Ga2AlP3 (C2221) by PET-OMat-S (machine-learned potential) => formation energy -0.5 eV per atom
Ta3Se (Pm-3n) by r²SCAN+SOC => N(E) within ~0.4 eV of EF 0.441 states/eV per atom
PtMn (#166) by HSE (remark: not the ground state; doubtful) => volume 13 Å³ per atom; vs experiment: PtMn (P4/mmm): volume 14.66 Å³/atom (diffraction)
ScZn₂Ga (#123) by PET-OMat-S (machine-learned potential) => C44 53.30 GPa, VRH Poisson's ratio 0.331, longitudinal acoustic velocity (polycrystalline average) 4.342 km/s, transverse elastic wave velocity in the polycrystal 2.181 km/s, θD from elastic constants 283.6 K
ScInAl₂N₄ (#115) by GGA-PBEsol => harmonic mean of the directional hole effective masses 0.992 m0, GH 67.74 GPa, VRH-averaged elastic modulus E 179.2 GPa, C11 299.4 GPa, C12 64.87 GPa
CeIr (P63/mmc) by HSE => formation energy -0.9 eV per atom
BeMgSn₂P₄ (#121) by rVV10 => calculated smallest direct gap 0.687 eV
MgHg2Zn3Te6 (P3m1), -3.6% uniaxial strain along [0001] by vdW-DF3-opt1 => total energy per atom referenced to zero strain 8.977 meV atom⁻¹, uniaxial normal stress (compression negative) -2.402 GPa
MgCd₂ZnSTe₃ (#38) by r²SCAN => D_calc 4.964 g/cm³, mean NN distance 2.631 Å, unit cell dimension a 4.391 Å, unit cell dimension b 8.913 Å, cell parameter along the c axis 12.47 Å, average distance from the Mg site to its 4 nearest neighbors 2.718 Å
Al₃BN₂P₂ (#115) by r²SCAN => unit cell dimension a 3.322 Å, cell parameter along the c axis 9.335 Å, D_calc 2.929 g/cm³, mean NN distance 1.958 Å
KNa₇Se₄ (#215) by PET-OMAD-S (machine-learned potential) => formation energy -1.0 eV per atom
NbSbS (#71) by GGA-PBEsol => volume 20 Å³ per atom
Sn₄S₇O (#1) by HISS => calculated smallest direct gap 3.373 eV, harmonic mean of the directional hole effective masses 0.934 m0
CuAsSe (#164) by LDA => N(E) within ~0.2 eV of EF 0.298 states/eV per atom
Mg₂SeTe (#160) by HSE => calculated band gap 2.6 eV
BaNi₂Cd (#166) by r²SCAN+rVV10 => N(E) within ~0.2 eV of EF 0.636 states/eV per atom, avg. Fermi velocity vF 4.770 10⁵ m/s
α-PbO2-type germanium oxide (#60) by r²SCAN => volume 9 Å³ per atom; vs experiment: GeO2 (P42/mnm): volume 9.22 Å³/atom (diffraction)
L12 VPt₃, +1.5% [001] uniaxial strain by r²SCAN+rVV10 (remark: doubtful) => magnetic moment per atom 0.3 Bohr magnetons per atom; vs experiment: unstrained VPt3 (Pm-3m): saturation moment per atom 0.025 μB (4.2 K, high-field magnetization to 150 kOe)
Mg₂Zn₃SSe₄ (#160) by r²SCAN => CBM effective mass 0.18 m0
BeSe (beryllium selenide) (#129), -0.5% [100] uniaxial strain by PET-OMAD-S+D3(BJ) (machine-learned potential) => volume 17 Å³ per atom
Cs₂YbCl₄ (#139) by r²SCAN => formation energy -2.5 eV per atom
IrPtGe (F-43m) by r²SCAN => D_calc 15.91 g/cm³, mean NN distance 2.498 Å, unit cell dimension a 5.769 Å, average distance from the Ir site to its 4 nearest neighbors 2.498 Å
PtIrSi (P4/nmm) by optB86b-vdW => N(E) within ~0.2 eV of EF 0.501 states/eV per atom
TiNi₅ (#65), -1% [001] uniaxial strain by GGA-PBEsol => N(E) within ~0.2 eV of EF 1.054 states/eV per atom, total energy per atom referenced to zero strain 0.553 meV atom⁻¹, uniaxial normal stress (compression negative) -1.607 GPa